Computed values

Within r2SCAN, the (13$\bar{4}$1) Mg$_{13}$Ir$_3$ surface (R$\bar{3}$c) is found to have a surface energy of 1.06 J m⁻².
Within HSE06, Dy$_2$GeCl$_2$ (R$\bar{3}$m) is found to have a μ$_n$ along the channel of 174 cm2/V·s and a 1/τ$_{POP}$ of channel electrons of 47.7 per ps.
Heusler TbCu₂In was studied in PBEsol, where its calculated density equals 9.52 g cm⁻³, its energy above the convex hull of competing phases equals 27 meV per atom and its DOS(E$_F$) equals 0.34 per eV per atom.
Within r2SCAN, the (11$\bar{1}$) PbBiVO$_5$ surface (C2/m) is found to have a surface energy of 0.32 J m⁻².
TlMn$_2$S$_4$ (P2/m) was studied in r2SCAN, where its calculated density equals 4.63 g cm⁻³, its energy above the convex hull of competing phases equals 3 meV per atom, its E$_{coh}$ equals 3.65 eV/atom and its DOS(E$_F$) equals 0.41 per eV per atom.
Within r2SCAN, LiMn2Al8 (P21/c) is found to have a B$_0$ of 74 GPa.
Within a fit to the RPA's screening (on r²SCAN's bands), Li$_2$PbMgO$_4$ (Pmn2$_1$) is found to have a screening parameter μ of 1.28 Å⁻¹.
Within linear response in r²SCAN, Sc3Bi2Se (P-3m1) is found to have a total EPC strength of 0.30.
Li$_2$TiV$_2$O$_6$ (C2/m) was studied in r²SCANh, where its mean atomic volume equals 9.8 Å3/atom.
In the lab, Ho2CdS4 (Fd-3m) shows a density of 5.35 g/cm³ (spinel, X-ray density). Ho$_2$CdS$_4$ (Fd$\bar{3}$m) was studied in r²SCAN+rVV10, where its calculated density equals 5.47 g cm⁻³ and its energy above the convex hull of competing phases equals -2 meV per atom.
Within HSE06, without spin-orbit coupling, matlockite-type samarium oxychloride (remark: 4f levels left out) is found to have a theoretical absorber energy bandgap (E$_g$) in the photodiode of 6.20 eV.
Experiment gives SbTeI (C2/m) a volume of 34.63 Å³/atom (diffraction). SbTeI (antimony telluroiodide) (C2/m) was studied in rev-vdW-DF2, where its mean atomic volume equals 35.5 Å3/atom.
Within r2SCAN, Na$_2$GeTeO$_6$ (P$\bar{3}$1c) is found to have a largest principal value of the r2SCAN BTE lattice thermal conductivity tensor at 300 K of 10.62 W/(m·K).
Within HSE06, SrCd$_3$O$_4$ (Cmmm) is found to have a theoretical lowest direct bandgap of 1.43 eV.
the (10$\bar{1}$4) CaMgS$_2$ surface (R$\bar{3}$m) was studied in r2SCAN, where its surface energy equals 0.48 J m⁻².
Within r2SCAN, Zr$_5$C$_3$As$_2$ (R$\bar{3}$m) is found to have a calculated density of 6.76 g cm⁻³, an energy above the convex hull of competing phases of 16 meV per atom, an E$_{coh}$ of 6.82 eV/atom and a DOS(E$_F$) of 0.39 per eV per atom.
ThHf$_2$Co$_9$ (R$\bar{3}$m) was studied in r2SCAN, where its highest magnetic moment on any atom equals 1.55 μ_B, its saturation magnetization equals 0.74 T, its magnitude of the spin polarization at the Fermi level equals 48 % and its energy of the lowest non-ferromagnetic order relative to the ferromagnetic state equals 29 meV per magnetic atom.
SrCu$_5$P$_3$ (Cmcm) was studied in r2SCAN, where its rms group velocity of electrons at the Fermi energy equals 4.44 10⁵ m/s, its intraband plasma frequency for a-axis polarisation equals 4.32 eV, its ω$_p$,b equals 3.42 eV and its intraband plasma frequency for c-axis polarisation equals 2.21 eV.
Within r2SCAN, Sc4NiGe8 (Pmm2) is found to have a London magnetic penetration depth of the defect-free crystal (r2SCAN plus any SOC correction) of 56 nm, a clean-limit coherence length (r2SCAN, with any SOC correction) of 4173 nm, a λ⟨ω²⟩ (r2SCAN, with any SOC correction) of 130 meV² and a logarithmically averaged phonon energy ħω_log of 15.9 meV.
Within r2SCAN, Nb3Ga2 (P4/mbm) is found to have a calculated density of 8.30 g cm⁻³, an energy above the convex hull of competing phases of -34 meV per atom, an E$_{coh}$ of 5.44 eV/atom and a DOS(E$_F$) of 0.37 per eV per atom.
Within AMSET (on r²SCAN's bands), TlSbP$_2$Se$_6$ (P2$_1$) is found to have an electron mobility (μ$_e$) in the PD of 6.9 cm2/V·s and a μ$_h$ (photodiode) of 4.0 cm2/V·s.
Li$_2$BaMg$_2$Ge$_2$ (R$\bar{3}$m) was studied in r²SCAN+rVV10, where its G equals 34 GPa and its Young modulus equals 80 GPa.
Within r²SCAN+rVV10, Na$_4$SnO$_4$ (sodium orthostannate) (P$\bar{1}$) is found to have a G of 27 GPa and a Young modulus of 69 GPa.
Within r²SCANh, of the electrons alone, at long wavelengths, SrTa$_6$O$_{16}$ (Amm2) is found to have a birefringence Δn of 0.249 and a RI of 2.162.